Ge3Si7 [Imm2]
functional: r2SCAN
longest Ge bond length in the first coordination shell: 2.406 angstrom

tetragonal K<sub>2</sub>Na<sub>2</sub>OI<sub>2</sub> [I4/mmm, #139], P = 1 GPa
functional: PBEsol
volume per atom: 28.9 A^3/atom

face-centered cubic Ti
functional: PBEsol
bulk modulus: 115 GPa
lab value: Ti (hcp alpha phase, P63/mmc): bulk modulus = 114 GPa (compression experiment)

InAlSb2 [P-4m2], at 2 GPa
functional: LDA
cell length a: 4.377 angstrom
length of lattice vector c: 6.168 angstrom
theoretical density: 5.414 g/cm3
mean nearest-neighbour distance: 2.650 angstrom
shortest Al–X distance (X in the first shell): 2.622 angstrom
longest Al bond length in the first coordination shell: 2.622 angstrom

SnGeS<sub>2</sub>Se<sub>2</sub>, two-dimensional structure
functional: HSE06
calculated lowest direct band-gap energy E<sub>dir</sub>: 1.198 eV

orthorhombic Pd<sub>3</sub>Cu<sub>3</sub>Sb<sub>2</sub> [Pmm2, #25]
functional: PET-OMat-S (machine-learned potential)
volume per atom: 15.8 A^3/atom

Mn3VTaO9 [P21]
functional: PBE+U
net magnetization: 0.93 Bohr magnetons per atom

tetragonal HfZr<sub>4</sub>N<sub>5</sub> [I4/m, #87]
functional: LDA
volume per atom: 11.5 A^3/atom

orthorhombic PdCo<sub>3</sub> [Cmmm, #65]
functional: WC
remark: doubtful: the average over energy may be far from the value at the Fermi level itself, and can even change the other way
DOS within ~0.2 eV of E<sub>F</sub>: 1.237 states/eV per atom

monoclinic ZrSn<sub>2</sub>S<sub>6</sub> [C2/m, #12], (001) biaxial strain, ε = -1.5%
functional: r²SCAN+D3(BJ)
cell length a: 18.85 angstrom
b: 3.602 angstrom
length of lattice vector c: 5.984 angstrom
theoretical density: 4.260 g/cm3
mean nearest-neighbour distance: 2.546 angstrom
shortest S–X distance (X in the first shell): 2.542 angstrom

PbZrO3 [I4/m], on the lattice of PbTiO3
functional: PBE
effective mass of electrons: 0.34 mₑ

rhombohedral Sn<sub>2</sub>SSe [R-3m, #166]
functional: PBE
heat of formation: -0.42 eV atom⁻¹

tetragonal Pb<sub>5</sub>SeTe<sub>4</sub> [I4/mmm, #139]
functional: rev-vdW-DF2
calculated electronic band gap: 0.46 eV

α-PbO [P4/nmm]
functional: LDA
effective mass of electrons: 0.29 mₑ

rhombohedral CdZn<sub>4</sub>SSe<sub>4</sub> [R3m, #160], under uniaxial strain of -1.5% in the [0001] direction
functional: PET-OMAD-S (machine-learned potential)
volume per atom: 22.6 A^3/atom

monoclinic Sc<sub>5</sub>Al<sub>2</sub>P<sub>7</sub> [C2/m, #12]
functional: vdW-DF-cx
volume per atom: 17.9 A^3/atom